Computed values

Measurements on Bi4Ge3O12 (I-43d) find a C11 of 115.8 GPa (single crystal, 298 K) and a C12 of 27 GPa (single crystal, 298 K). We ran B3LYP on BGO (bismuth orthogermanate) and found that its isotropic shear modulus is 41.0 GPa, its isotropic Young's modulus is 94.1 GPa, its isotropic Poisson's ratio is 0.147, its elastic constant C11 is 99.8 GPa, its elastic constant C12 is 16.8 GPa and its elastic constant C13 is 16.8 GPa.

We ran optB88-vdW on CuSe$_3$Br in Pmna and found that its isotropic shear modulus is 11.9 GPa, its isotropic Young's modulus is 30.5 GPa, its isotropic Poisson's ratio is 0.282, its elastic constant C11 is 71.8 GPa, its elastic constant C12 is 12.8 GPa and its elastic constant C13 is 22.6 GPa.

We ran AM05 on WB$_4$ (tungsten tetraboride) in P6$_3$/mmc and found that its isotropic shear modulus is 229 GPa, its isotropic Young's modulus is 552 GPa, its isotropic Poisson's ratio is 0.205, its elastic constant C11 is 581 GPa, its elastic constant C12 is 132 GPa and its elastic constant C13 is 110 GPa.

As measured, ZrNiSn (F-43m) has a shear modulus of 75.1 GPa (half-Heusler, isotropic polycrystal, printed as c44, RUS), a Young's modulus of 187.7 GPa (half-Heusler, polycrystal, RUS) and a Poisson's ratio of 0.249 (half-Heusler, polycrystal, hot-pressed). We ran BLYP on half-Heusler zirconium nickel stannide and found that its isotropic shear modulus is 63.5 GPa, its isotropic Young's modulus is 159 GPa, its isotropic Poisson's ratio is 0.254, its elastic constant C11 is 201 GPa, its elastic constant C12 is 61.2 GPa and its elastic constant C13 is 61.2 GPa.

In the lab, InAs (F-43m) shows a shear modulus of 28 GPa, a Young's modulus of 74 GPa, a Poisson's ratio of 0.282 (isotropic average of measured elastic constants), a C11 of 83.29 GPa (zincblende, 298 K, n-type, ultrasound) and a C12 of 45 GPa. When zinc-blende indium monoarsenide is calculated with LDA, the isotropic shear modulus is 28.2 GPa, the isotropic Young's modulus is 73.1 GPa, the isotropic Poisson's ratio is 0.297, the elastic constant C11 is 84.3 GPa, the elastic constant C12 is 47.9 GPa and the elastic constant C13 is 47.9 GPa.

In experiments on PbF2 (Fm-3m), the shear modulus is 22.43 GPa (fluorite, single crystal, 298 K, Hill average of single-crystal constants, resonance), the Young's modulus is 60.6 GPa (β), the Poisson's ratio is 0.333 (fluorite, 300 K, Hill average of single-crystal elastic constants, ultrasonic pulse), the C11 is 88.8 GPa (fluorite, single crystal) and the C12 is 47.2 GPa (fluorite, single crystal). We ran PBE on PbF2 in Fm-3m and found that its isotropic shear modulus is 22.6 GPa, its isotropic Young's modulus is 60.9 GPa, its isotropic Poisson's ratio is 0.347, its elastic constant C11 is 102 GPa, its elastic constant C12 is 48.6 GPa and its elastic constant C13 is 48.6 GPa.

When CuInTe2 (I-42d) is measured, the Young's modulus is 64 GPa (chalcopyrite, ultrasound) and the Poisson's ratio is 0.313. When CuInTe$_2$ (copper indium ditelluride) in I-42d is calculated with vdW-DF3-opt2, the isotropic shear modulus is 18.8 GPa, the isotropic Young's modulus is 49.8 GPa, the isotropic Poisson's ratio is 0.322, the elastic constant C11 is 61.9 GPa, the elastic constant C12 is 39.4 GPa and the elastic constant C13 is 38.5 GPa.

When CoS$_2$ (cobalt disulphide) in Pa-3 is calculated with optB86b-vdW, the isotropic shear modulus is 79.7 GPa, the isotropic Young's modulus is 195 GPa, the isotropic Poisson's ratio is 0.224, the elastic constant C11 is 231 GPa, the elastic constant C12 is 61.4 GPa and the elastic constant C13 is 61.4 GPa.

Experimentally, CdSnAs2 (I-42d) has a Young's modulus of 75 GPa. When chalcopyrite CdSnAs2 in I-42d is calculated with vdW-DF2, the isotropic shear modulus is 18.7 GPa, the isotropic Young's modulus is 48.0 GPa, the isotropic Poisson's ratio is 0.282, the elastic constant C11 is 53.1 GPa, the elastic constant C12 is 28.4 GPa and the elastic constant C13 is 28.8 GPa.

As measured, GaP (F-43m) has a shear modulus of 55.3 GPa (isotropic average of measured elastic constants), a Young's modulus of 139 GPa (polycrystal, 298 K), a Poisson's ratio of 0.31 (single crystal), a C11 of 141.2 GPa (zincblende, single crystal, 300 K, n-type, 1-8e16 cm-3) and a C12 of 62.03 GPa (zinc blende, 300 K). When zinc-blende GaP in F-43m is calculated with BEEF-vdW, the isotropic shear modulus is 50.7 GPa, the isotropic Young's modulus is 124 GPa, the isotropic Poisson's ratio is 0.220, the elastic constant C11 is 122 GPa, the elastic constant C12 is 49.5 GPa and the elastic constant C13 is 49.5 GPa.

When Cu3SbSe4 (I-42m) is measured, the shear modulus is 19 GPa (298 K), the Young's modulus is 53 GPa (298 K) and the Poisson's ratio is 0.3 (polycrystal, 96.6% dense, 295 K, from measured sound velocities). When permingeatite (Cu$_3$SbSe$_4$) is calculated with r2SCAN+D4, the isotropic shear modulus is 23.8 GPa, the isotropic Young's modulus is 63.8 GPa, the isotropic Poisson's ratio is 0.343, the elastic constant C11 is 88.1 GPa, the elastic constant C12 is 58.2 GPa and the elastic constant C13 is 57.9 GPa.

When Bi$_2$Ge$_3$O$_9$ in P6$_3$/m is calculated with PBE, the isotropic shear modulus is 28.4 GPa, the isotropic Young's modulus is 67.9 GPa, the isotropic Poisson's ratio is 0.193, the elastic constant C11 is 85.5 GPa, the elastic constant C12 is 10.9 GPa and the elastic constant C13 is 20.2 GPa.

In the lab, PdErSb (F-43m) shows a Young's modulus of 123 GPa (half-Heusler, polycrystal, PEM). When MgAgAs-type PdErSb is calculated with r2SCAN+D3, the isotropic shear modulus is 52.2 GPa, the isotropic Young's modulus is 134 GPa, the isotropic Poisson's ratio is 0.286, the elastic constant C11 is 167 GPa, the elastic constant C12 is 73.7 GPa and the elastic constant C13 is 73.7 GPa.

As measured, RbF (Fm-3m) has a shear modulus of 12.84 GPa (rock salt, 295 K, Hill average of single-crystal constants, ultrasonic pulse), a Young's modulus of 33.35 GPa (NaCl structure, polycrystal, 298 K, Voigt-Reuss-Hill average of single-crystal constants, from single-crystal elastic constants), a Poisson's ratio of 0.276 (298.15 K), a C11 of 57 GPa (rock salt, single crystal) and a C12 of 14 GPa (NaCl type, single crystal, 298 K). We ran vdW-DF3-opt2 on rock-salt RbF in Fm-3m and found that its isotropic shear modulus is 15.2 GPa, its isotropic Young's modulus is 39.1 GPa, its isotropic Poisson's ratio is 0.288, its elastic constant C11 is 68.4 GPa, its elastic constant C12 is 12.0 GPa and its elastic constant C13 is 12.0 GPa.

We ran PBE on marcasite-type FeSe2 in Pnnm and found that its isotropic shear modulus is 92.7 GPa, its isotropic Young's modulus is 221 GPa, its isotropic Poisson's ratio is 0.192, its elastic constant C11 is 218 GPa, its elastic constant C12 is 43.4 GPa and its elastic constant C13 is 83.6 GPa.

We ran r2SCANh on kagome-staircase nickel orthovanadate and found that its isotropic shear modulus is 74.0 GPa, its isotropic Young's modulus is 190 GPa, its isotropic Poisson's ratio is 0.286, its elastic constant C11 is 236 GPa, its elastic constant C12 is 98.4 GPa and its elastic constant C13 is 95.9 GPa.